Simulation summary

We ran r2SCAN+D3(BJ) on VCa2O3 in Immm (+1.6% uniaxial strain along [010]) and found that its net magnetization is 0.00 μ_B/atom. When wolframite-type MoNiO4 in P2/c is calculated with DFT-PBEsol (remark: not the ground state), the atomic volume is 10.2 Å³ per atom. When GeSiC in Imm2 is calculated with r2SCAN+rVV10, the atomic volume is 14.2 Å³ per atom. When Ni3ZrSi2 in P6/mmm is calculated with DFT-HSE06, the average DOS within approximately ±0.2 eV of the Fermi level is 0.225 states/eV per atom, the degree of spin polarisation around E_F is 8.22 % and the largest local spin magnetic moment μ_spin is 0.468 μ_B. When ordered In0.5Al0.5P0.25As0.75 in P-4m2 is calculated with BEEF-vdW, the computed lowest direct bandgap is 0.689 eV. We ran SevenNet-l3i5 (machine-learned potential) on Cu2PtHf3 in P4/mmm and found that its atomic volume is 17.5 Å³ per atom. We ran AM05 on ordered HgSn0.5Si0.5As2 in I-42m and found that its formation energy is 0.02 eV/atom. We ran TM on L12 Rh3Ta in Pm-3m (-2.4% uniaxial strain along [001]) and found that its atomic volume is 14.3 Å³ per atom. In the lab, unstrained Rh3Ta (Pm-3m) shows a volume of 14.38 Å³/atom (diffraction). When Zr4HfGa in P4/mmm is calculated with HISS, the computed energy band gap is 0.00 eV. When Mg4ZnTe5 in R3m is calculated with DFT-PBEsol, the θ_D from the mean sound velocity is 186.7 K. We ran DFT-PBEsol on Al2Na2P2S in C2/m and found that its θ_D from the mean sound velocity is 380.2 K. We ran DFT-r2SCAN on Ca3MoO6 in R3 and found that its static dielectric constant ε_0 is 17.0.